Lattice constant c, by material and method

Ba3Mn2O8 (R-3m). Calculations give 21.44 Å with r²SCAN, 21.25 Å with GGA-PBEsol and 21.38 Å with HSE. In the lab it is 21.444 Å (295 K, diffraction).

CuTi2Sb3 (P-4m2). Calculations give 8.253 Å with r²SCAN. In the lab it is 8.645 Å (diffraction).

Ba2NiF6 (I4/mmm). Calculations give 16.12 Å with r²SCAN. In the lab it is 16.341 Å (tetragonal).

cuprostibite (Cu2Sb). Calculations give 5.953 Å with LDA, 6.116 Å with r2SCAN-L, 6.149 Å with GGA-PBE, 6.161 Å with PBE0 and 6.169 Å with HSE. Experiment gives 6.092 Å (tetragonal), 6.103 Å (C38 type, tetragonal, X-ray diffraction) and 6.09 Å (Cu2Sb type).

TiCrP (P-62m). Calculations give 3.227 Å with r²SCAN, 3.241 Å with GGA-PBE and 3.2 Å with GGA-PBEsol. Experiment gives 3.29 Å (diffraction).

tetragonal YNbO4 (I41/a). Calculations give 11.1 Å with GGA-PBE, 10.98 Å with r²SCAN, 10.97 Å with HSE and 10.88 Å with GGA-PBEsol. Measurements give 10.91 Å (scheelite).

TmMn6Ge6 (P6/mmm). Calculations give 8.11 Å with GGA-PBE. In the lab it is 8.143 Å (diffraction).

trigonal Te (P3221). Calculations give 5.954 Å with GGA-PBE, 5.905 Å with r²SCAN, 5.953 Å with GGA-PBEsol, 6.006 Å with rev-vdW-DF2 and 5.935 Å with LDA. Measurements give 5.92 Å (hexagonal), 5.9 Å (hexagonal) and 5.927 Å (hexagonal A8, 293 K).

AgCN (R3m). Calculations give 5.238 Å with r2SCAN+D3(BJ) and 5.237 Å with HSE06+D3. In the lab it is 5.26 Å (295 K), 5.257 Å (trigonal) and 5.27 Å (R3m).

LaAu2Si2 (I4/mmm). Calculations give 10.29 Å with GGA-PBE, 10.25 Å with r²SCAN and 10.01 Å with GGA-PBEsol. Experiment gives 10.18 Å (ThCr2Si2 type, X-ray powder diffraction).

CoF3 (R-3c). Calculations give 13.17 Å with GGA-PBE and 13.23 Å with r²SCAN. In the lab it is 13.22 Å (VF3 type), 13.29 Å and 13.223 Å (295 K, time-of-flight neutron powder diffraction).

1T-FeI2. Calculations give 7.575 Å with GGA-PBE, 7.555 Å with PBE0, 6.602 Å with vdW-DF-cx, 6.7 Å with GGA-PBEsol and 7.056 Å with r²SCAN. Experiment gives 6.764 Å (CdI2 type).

LiCdFeF6 (P-31c). Calculations give 9.731 Å with PBE+U. Measurements give 9.543 Å (LiCaAlF6 type) and 9.534 Å (powder X-ray diffraction).

YZnAsO (P4/nmm). Calculations give 8.881 Å with r²SCAN, 8.763 Å with GGA-PBEsol and 8.938 Å with GGA-PBE. Experiment gives 8.84 Å (single crystal, single-crystal X-ray diffraction) and 8.843 Å (powder).

Sr2ZnSn2OS6 (P-421m). Calculations give 6.411 Å with GGA-PBE, 6.274 Å with GGA-PBEsol, 6.371 Å with HSE, 6.368 Å with r²SCAN and 6.183 Å with LDA. Measurements give 6.33 Å (tetragonal).

AlB2-type DyGa2. Calculations give 4.178 Å with GGA-PBE. Measurements give 4.066 Å (diffraction) and 4.066 Å (AlB2 type, X-ray diffraction).